ordered CsRbTe$_{0.5}$Se$_{0.5}$ (#11) | DFT (r2SCAN) | calculated E$_{g}$ 2.19 eV
CaAgSb (Pnma), +1.5% biaxial strain in the (001) plane, other dimensions held | ωB97X | calculated E$_{g}$ 4.32 eV
C$_{2}$Br$_{4}$ (#14), external pressure of 2 GPa | B1WC | calculated E$_{g}$ (direct) 4.495 eV
W3VCrN5 (R3m), at 1.5 GPa | DFT (r2SCAN) (remark: not the ground state) | net spin moment 0.49 μB/atom
In$_{2}$Au$_{4}$BiSb (#38), ε_[010] = +0.8%, uniaxial | DFT-PBEsol | density of electronic states g(E) within roughly 0.4 eV on either side of the Fermi level 0.382 states/eV per atom | stress along the uniaxial loading direction (positive for tension) 0.297 GPa
PbCd$_{2}$SSe$_{2}$ (#44) | vdW-DF2 | electron effective mass 0.28 m_e
Sc$_{3}$Ga$_{2}$Al$_{3}$As$_{8}$ (#35) | PET-OMAD-S (machine-learned potential) (remark: without LO-TO splitting) | highest Γ-point phonon frequency 361 cm⁻¹
KBaAs (P-62m) | hybrid DFT (HSE06) | calculated E$_{g}$ (direct) 1.189 eV
NbWRu2Co2 (Imm2) | hybrid DFT (HSE06) | enthalpy of formation 0.05 eV/atom
Pb$_{4}$GaTaO$_{8}$ (#65) | DFT (LDA) (remark: doubtful: it includes the strain energy of another functional's geometry) | enthalpy of formation -1.87 eV/atom
Fe$_{3}$Ge (#225) | LDA+SOC | net spin moment 1.22 μB/atom [measured: saturation moment per atom 1.323 μB (saturation magnetisation)]
ordered Hg$_{0.5}$Zn$_{0.5}$Se$_{0.25}$Te$_{0.75}$ (#115) | hybrid DFT (HSE06) | density ρ 6.776 g cm⁻³ | ⟨d$_{NN}$⟩ 2.676 angstrom | a-axis lattice constant 4.411 angstrom | unit-cell edge length c 12.51 angstrom | Hg-site bond length averaged over the 4 nearest neighbours 2.811 angstrom